{"formula": "InGaNSb", "sg": "Cm", "xc": "vdW-DF-cx", "V/N [Å³ per atom]": 20.6}
{"formula": "AlB5N6", "sg": "Amm2, #38", "xc": "GFN1-xTB (tight binding)", "remark": "doubtful: it relaxed to a cell whose proportions differ from the given one's by over 8%", "V/N [Å³ per atom]": 11.0}
{"formula": "SnSi5", "sg": "P3m1", "xc": "MACE-MPA-0 (machine-learned potential)", "V/N [Å³ per atom]": 22.8}
{"formula": "ε-cobalt monosilicide", "xc": "DFT-PBE", "V/N [Å³ per atom]": 10.9}
{"formula": "Mo2SSe3", "sg": "P3m1, #156", "xc": "PBE+D3(BJ)", "V/N [Å³ per atom]": 19.1}
{"formula": "Mg2C (dimagnesium carbide)", "sg": "Fm-3m, #225", "xc": "PET-MAD-S 1.6+D3(BJ) (machine-learned potential)", "V/N [Å³ per atom]": 13.1}
{"formula": "K2SeBr6 (potassium hexabromoselenate)", "sg": "Fm-3m, #225", "xc": "DFT-PBE", "V/N [Å³ per atom]": 33.9, "experiment": "volume 30.91 Å³/atom (diffraction)"}
{"formula": "GeVP3", "sg": "Pnma", "xc": "DFT-PBE", "V/N [Å³ per atom]": 18.1}
{"formula": "Be3Zn3S4Se2", "sg": "Cm", "case": "+0.5% uniaxial strain along [001]", "xc": "DFT-PBE", "V/N [Å³ per atom]": 18.3}
{"formula": "Pt4SSe4Te3", "sg": "P3m1", "case": "+1.5% biaxial strain in the (0001) plane", "xc": "PBE+D3(BJ)", "V/N [Å³ per atom]": 21.1}
{"formula": "Hf2Ba2Se3Te3", "sg": "P-6m2, #187", "case": "at 2 GPa", "xc": "DFT (LDA)", "V/N [Å³ per atom]": 28.2}
{"formula": "MnFe2Pt4Ni5", "sg": "Pmm2", "case": "-1.5% uniaxial strain along [100]", "xc": "PET-OMat-S (machine-learned potential)", "V/N [Å³ per atom]": 12.7}
{"formula": "RuRh2Co3", "sg": "P3m1", "xc": "MACE-MPA-0 (machine-learned potential)", "V/N [Å³ per atom]": 12.7}
{"formula": "Al3PAs2", "sg": "Imm2, #44", "xc": "PET-OMAD-S (machine-learned potential)", "V/N [Å³ per atom]": 22.0}
{"formula": "BiMgNa", "sg": "P4/nmm, #129", "xc": "DFT-PBEsol", "V/N [Å³ per atom]": 28.5}
{"formula": "InCuNiCo", "sg": "F-43m, #216", "xc": "RPBE", "V/N [Å³ per atom]": 14.1}